defect formed in CdTe by removing 3 Te and inserting 2 Cl (charge state +2, geometry 483948) by r²SCAN => E − E_initial -0.10 eV
mercury-doped InP (dopant concentration 2×10¹⁶/cm³, strain +0.6%) by VASP (r2SCAN) (remark: the next with an even envelope) => next-level splitting 29.1 meV
AgRe3Se5 (space group P-1) by r2SCAN+rVV10 => heat of formation -0.3 eV/atom
C in Al18Ga30N48 at +2% strain by VASP (PBEsol, Makov-Payne) => depth of the transition level between the +1 and −1 charge states -0.205 eV, U (correlation energy) 0.591 eV
CsNb2Se4 (space group Pmm2) by r²SCAN => highest magnetic moment on any atom 0.35 Bohr magnetons, magnetization 0.00 T, ferromagnetic stabilization energy relative to the lowest competing magnetic order -16 meV per magnetic atom
CrB-type nickel monoboride by GGA-PBE => density ρ 7.13 g/cm³, signed distance to the hull of all other phases (positive above) 4 meV atom⁻¹, energy of cohesion 5.75 eV/atom, D(EF) 0.29 per eV per atom [experiment: density 7.13 g/cm³ (CrB type)]
B2 ScPd by r2SCAN+rVV10 => heat of formation -0.9 eV/atom [experiment: formation enthalpy -179 kJ/mol]
Si: silicon with 1 As and 1 B added, and 1 Si removed, in charge state +1, structure 334813 by our DFT code (PBEsol) => E − E_initial -0.09 eV
CaCN2 (calcium cyanamide) (space group R-3m) by an estimate of Eu²⁺'s light (r2SCAN+U ΔSCF and a learned potential's force constants) => estimated Stokes shift of divalent europium luminescence 0.26 eV, estimated FWHM of the Eu²⁺ emission band at 300 K 227 meV
LaRh6GaGe3 (space group Amm2) by r²SCAN => density ρ 9.99 g/cm³, energy of cohesion 5.40 eV/atom, D(EF) 0.408 per eV per atom
TlGeCl7 (space group P-3) by vdW-DF-cx => density ρ 3.02 g/cm³, signed distance to the hull of all other phases (positive above) 9 meV atom⁻¹
Na2Si2O5 (sodium disilicate) (space group P21/c) by r²SCAN => heat of formation -2.7 eV/atom [experiment: formation enthalpy -589.8 kcal/mol, or -2.842 eV/atom (β, 298 K, form stable up to 951 K)]